According to CHGNet 0.3.0 (machine-learned potential), ScGaO3 [R3c] (at 7.5 GPa) has a volume per atom of 10.5 Å3/atom.
According to LDA, ordered InSe₀.₇₅S₀.₂₅ [P3m1, no. 156] (+1% (0001) biaxial strain) has a volume per atom of 27.7 Å3/atom.
At the LDA level, CO2 [P42/mnm] shows a volume per atom of 8.0 Å3/atom. When CO2 (Pa-3) is measured, the volume is 14.82 Å³/atom (150 K, diffraction).
At the MACE-MPA-0+D3(BJ) (machine-learned potential) level, In2Ga3AlN6 [Cm] (+2.4% biaxial strain in the (100) plane) shows a volume per atom of 12.8 Å3/atom.
At the GGA-PBEsol level, LiBSiO₄ [I-4, no. 82] shows a volume per atom of 9.5 Å3/atom. In the lab, it shows a volume of 9.29 Å³/atom (diffraction).
At the PBE+D3(BJ) level, In₅GaTe₂Se₄ [P3m1, no. 156] shows a volume per atom of 30.3 Å3/atom.
At the r²SCAN level, Ba2H3NO6 [P-62m] shows a volume per atom of 13.2 Å3/atom. When it is measured, the volume is 13.09 Å³/atom (150 K, diffraction).
According to GGA-PBE, terbium nitride [Fm-3m, no. 225] has a volume per atom of 14.8 Å3/atom. As measured, it has a volume of 15.01 Å³/atom (diffraction).
According to LDA, MgCd₂S₃ [P6₃mc, no. 186] has a volume per atom of 23.8 Å3/atom.
According to PET-MAD-S 1.6 (machine-learned potential), SrAl4 [I4/mmm] (+0.8% biaxial strain in the (100) plane) has a volume per atom of 22.4 Å3/atom.
At the PET-OMat-S+D3(BJ) (machine-learned potential) level, 4H-zinc sulfide shows a volume per atom of 19.5 Å3/atom. When it is measured, the volume is 19.81 Å³/atom (4-layer polytype, diffraction).
According to GFN1-xTB (tight binding), silicon carbide [P6₃/mmc, no. 194] has a volume per atom of 9.6 Å3/atom. When SiC (24-layer polytype, R3m) is measured, the volume is 10.37 Å³/atom (diffraction).
At the PET-OMat-S (machine-learned potential) level, CoPdSi₄ [P4/mmm, no. 123] shows a volume per atom of 14.3 Å3/atom.
At the GGA-PBE level, HgZn₂S₂Se [P3m1, no. 156] shows a volume per atom of 23.4 Å3/atom.
According to GGA-PBE, Fe₄Ni [C2/m, no. 12] (-1.5% (100) biaxial strain) has a volume per atom of 11.4 Å3/atom.
At the PET-OMat-S (machine-learned potential) level, ordered Hf₀.₂₅Ti₀.₇₅O₂ [Cmmm, no. 65] shows a volume per atom of 11.2 Å3/atom.